DFT results

Task: estimate the r2SCAN meta-GGA result for Al$_{4}$EuIrSi$_{2}$ in P4/mmm, no. 123.
Answer: atomic volume 18.1 Å^3/atom
Experimentally, Al4EuIrSi2 (P4/mmm) has a volume of 18.18 Å³/atom (295 K, diffraction).

Task: estimate the r²SCAN+U result for MgTi2O4 in P1.
Answer: atomic volume 11.2 Å^3/atom

Q: What does r2SCAN meta-GGA give for Cr$_{3}$Fe in P2/m, no. 10?
A: The atomic volume is 12.3 Å^3/atom.

Task: estimate the r2SCAN meta-GGA result for Ag2MgP2S6 in C2/c.
Answer: atomic volume 21.6 Å^3/atom

Q: What does r2SCAN meta-GGA give for Na3Ca2TaS6 in C2/m?
A: The atomic volume is 21.6 Å^3/atom.

Task: estimate the r2SCAN meta-GGA result for Dy2Co3Ga9 in Cmcm.
Answer: atomic volume 15.3 Å^3/atom

Q: What does r2SCAN meta-GGA give for Na2Ho2B2TeO10 in P21/c?
A: The atomic volume is 11.9 Å^3/atom.
As measured, it has a volume of 12.03 Å³/atom (293 K, diffraction).

Task: estimate the r2SCAN meta-GGA result for MgNb$_{4}$Pt$_{5}$ in P4/mmm, no. 123.
Answer: atomic volume 16.0 Å^3/atom